Calculated properties

With rVV10, we obtain for MoMn2Al (Fm-3m, cubic) ((001)-plane biaxial strain: -4.5%) a magnetic moment per atom of 0.25 Bohr magnetons per atom.

Calculations on Nb2B (R-3m) (on the lattice of Zr2B) with r²SCAN (remark: without LO-TO splitting) yield a highest Γ-point phonon frequency of 631 cm^-1.

In the lab, unstrained ZnTe (P63mc) shows a volume of 27.59 Å³/atom (diffraction). Calculations on wurtzite zinc telluride ((0001)-plane biaxial strain: +2.4%) with PET-OMat-S (machine-learned potential) yield an atomic volume of 30.7 A^3/atom.

Calculations on MnFe3 (Pm-3n) with LAK yield a density of states within about 0.4 eV of the Fermi energy of 0.687 states/eV per atom, a spin polarization ratio near the Fermi energy of -60.29 % and a maximum local spin moment of 3.386 μ_B.